Simulation summary

At the EAM (force field) level, MoCo2Al (space group Fm-3m) shows an incompressibility of 137 GPa.

According to GGA-PBEsol, the (0001) surface of Au2Ga2Sb (space group P63/mmc) (6.4 Å film) has a density of states within about 0.2 eV of the Fermi energy of 0.381 states/eV per atom.

Experimentally, CsPbBr3 (Pnma) has a hole mass of 0.24 m_e (single crystal, angle-resolved photoelectron spectroscopy). According to GGA-PBEsol, cubic CsPbBr3 (space group Pm-3m) has a directionally averaged hole effective mass (harmonic mean) of 0.135 m_0.

According to GGA-PBEsol, AgBaI3 (space group No. 12) has an average volume per atom of 39 A^3/atom.

Measurements on Fe2O3 (R-3c) find a saturation moment per atom of 0.002 μB (α (hematite), in a saturating field, along perpendicular to [111], weak ferromagnetic moment of canted antiferromagnet). According to r²SCAN, Fe2O3 (ferric oxide) (space group No. 167) has a magnetization M of 1.2 μB per atom.

At the PET-OMAD-S (machine-learned potential) level, neutral Ge on the Ga site (Ge_Ga) in Ga3RhCa3Ge2 (space group No. 189) (27-atom cell, chemical potentials of the pure elements) shows an E_f of -0.1 eV.

At the BEEF-vdW level, Au3Pt (space group No. 139) (remark: doubtful: it includes the strain energy of another functional's geometry) shows a formation energy per atom of 0.0 eV atom⁻¹.

At the GGA-PBEsol level, P substituting for N (P_N) in Ni2PdFeN (space group No. 123) (on 1 of 6 sublattice sites) shows a substitution energy of 0.7 eV.

According to HSE, Ni substituting for Au (Ni_Au) in AuMg3 (space group No. 157) (on 1 of 18 sublattice sites) has a density of states within about 0.4 eV of the Fermi energy of 0.252 states/eV per atom.

According to r²SCAN+rVV10, Ti substituting for Pt (Ti_Pt) in 1T-platinum diselenide (space group No. 164) (on 1 of 9 sublattice sites) (remark: doubtful: it includes the strain energy of another functional's geometry) has a substitution energy of -1.9 eV.

According to r²SCAN, CuAg2 (space group No. 69) has a density of states within about 0.2 eV of the Fermi energy of 0.262 states/eV per atom.

At the r²SCAN+SOC level, Ca substituting for Ba (site 1 of 2) in Ba3W2O9 (space group R-3m) (1 in 12) shows a substitution energy of 0.5 eV.

At the HSE level, the (11-20) facet of Cd3BeS2Te2 (space group No. 160) (10.5 Å thin film) shows an E_vac − E_VBM of 5.9 eV.

At the rev-vdW-DF2 level, Zr substituting for Hf (Zr_Hf) (site 1 of 2) in Hf4C2SbAs (space group No. 187) (on 1 of 16 sublattice sites) (remark: doubtful: it includes the strain energy of another functional's geometry) shows a substitution energy of 0.0 eV.

At the HSE level, the (100) facet of Rh2BaGeP (space group No. 107) (6.0 Å thin film) shows a computed band-gap energy of 0.0 eV.

According to r²SCAN, the (110) facet of V3SiC (space group No. 63) (5.8 Å thin film) has an average nearest-neighbour interatomic distance of 2.034 Å, a separation of the film's two opposite outermost atomic planes of 4.977 Å and a shortest interatomic distance d_min of 1.897 Å.